Simulation summary

formula	space group	case	functional	remark	result	experimental value
Hf4MoSe5Te5	P3m1	-	rev-vdW-DF2	-	D(E) averaged from about 0.4 eV below to about 0.4 eV above EF 0.403 states/eV per atom	-
Pu2Pt2Ge	No. 127	-	r2SCAN-L	not the ground state	computed band gap 0.00 eV	-
tetracyanoethylene	No. 14	-	r2SCAN+D3(BJ)	-	V/N 14.8 Å^3/atom	-
WAsBi	I4/mmm	-	HSE06	-	computed band gap 0.00 eV	-
Li4MnNiGe2S8	No. 38	-	GGA-PBEsol	-	D(E) averaged from about 0.4 eV below to about 0.4 eV above EF 0.366 states/eV per atom; spin polarization near EF -13.85 %; largest local magnetic moment (spin contribution) 4.121 Bohr magnetons	-
Cu2HgSiTe3S	No. 7	-	HSE06	-	V/N 26.1 Å^3/atom	-
Ba3NiO4	No. 167	-0.5% biaxial strain in the (0001) plane	vdW-DF	-	largest local magnetic moment (spin contribution) 1.253 Bohr magnetons	-
Mg2PN3	No. 36	-1.2% biaxial strain in the (100) plane	HSE06	-	conduction-band effective mass 0.41 m0	-
Ba2Ti2SnO8	C2/m	-	LC-ωPBE	-	V/N 14.9 Å^3/atom	-
Nb3VO8	No. 47	-2.4% uniaxial strain along [100]	GGA-PBEsol	-	net magnetization 0.17 μB per atom	-
TiPt2Al	No. 225	-	LDA	-	D(E) averaged from about 0.2 eV below to about 0.2 eV above EF 0.847 states/eV per atom; mean Fermi velocity ⟨vF⟩ 3.810 10⁵ m/s	-
Al5Sb3Se3	No. 25	+2.4% uniaxial strain along [010]	GGA-PBEsol	-	conduction-band effective mass 0.19 m0	-
PbGeAs2	No. 122	-	r²SCAN	-	absorption edge at α = 10 μm⁻¹ 1.057 eV; spectral reflectance at 589 nm 56.23 %; index of refraction n for 589 nm light 4.100; imaginary part of the refractive index at 589 nm 3.385; index of refraction n for 193 nm light 0.934; imaginary part of the refractive index at 193 nm 2.210	-
Na2InBiI6	R3	-1% biaxial strain in the (0001) plane	HSE06	doubtful	conduction-band effective mass 0.58 m0	-
lanthanum scandate	No. 74	-	r²SCAN	-	V/N 13.4 Å^3/atom	LaScO3 (Pnma): volume 13.31 Å³/atom (diffraction)
Co6PtPd	Cm	-	GGA-PBEsol	-	D_calc 11.65 g/cc; average distance from each atom to its closest neighbor 2.539 angstrom; cell parameter a 10.19 angstrom; lattice constant b 7.209 angstrom; c 8.049 angstrom; β (conventional cell) 108.5 °	-
PbFe2ZrO6	No. 155	on the lattice of PbAl2ZrO6	r²SCAN	-	computed band gap 0.00 eV	-
La2GaAl2Pb	P-6m2	-	HSEsol	-	D(E) averaged from about 0.2 eV below to about 0.2 eV above EF 0.345 states/eV per atom	-
C40 tungsten disilicide	-	+2% uniaxial strain along [0001]	r²SCAN	-	V/N 13.5 Å^3/atom	unstrained WSi2 (I4/mmm): volume 13.48 Å³/atom (diffraction)
Y2TiAu6	No. 191	-	mBEEF	-	computed band gap 0.00 eV	-
LaAu5	No. 191	on the lattice of PuAu5	GGA-PBEsol	-	D(E) averaged from about 0.2 eV below to about 0.2 eV above EF 0.507 states/eV per atom; isotropic shear modulus μ (Hill approximation) 38.10 GPa; Hill Young's modulus EH 105.1 GPa; second-order elastic constant C11 202.7 GPa; second-order elastic constant C12 114.6 GPa; second-order elastic constant C13 113.9 GPa	-
BiTiF6	No. 148	-	r²SCAN	-	D(E) averaged from about 0.2 eV below to about 0.2 eV above EF 0.653 states/eV per atom; spin polarization near EF 100 %; largest local magnetic moment (spin contribution) 0.899 Bohr magnetons	-
NaLiZnO2	P3m1	-1.2% uniaxial strain along [0001]	HSEsol	-	computed band gap 3.29 eV	-
DyFe8Cd3	No. 160	-	GGA-PBE	-	cell parameter a 5.030 angstrom; c 24.72 angstrom	-
Co2PtPd	No. 123	-	HSE06	-	computed band gap 0.00 eV	-
Y2Nb3VGe4	No. 21	-	r²SCAN	-	V/N 19.0 Å^3/atom	-
Ti2Co3Ag2	No. 160	-	PBEsol+DMFT	-	computed band gap 0.00 eV	-
C4H11NO2	No. 14	at 4.5 GPa	HSE06+D3(BJ)	-	V/N 6.1 Å^3/atom	C4H11NO2 (P21/c) at ambient pressure: volume 7.95 Å³/atom (200 K, diffraction)
Ba2HfSTe2Se	No. 71	-0.8% biaxial strain in the (010) plane	HSE06	-	V/N 31.9 Å^3/atom	-
Ba2PbBr3I3	P-62m	-	HSE06	-	V/N 35.8 Å^3/atom	-
RbCrSe2	No. 166	-	GGA-PBEsol	without LO-TO splitting	highest-frequency Γ mode without LO–TO splitting 254 1/cm	-
C14H24Si2	No. 12	-	rVV10	doubtful: two programs disagree under rVV10	conduction-band effective mass 2.38 m0	-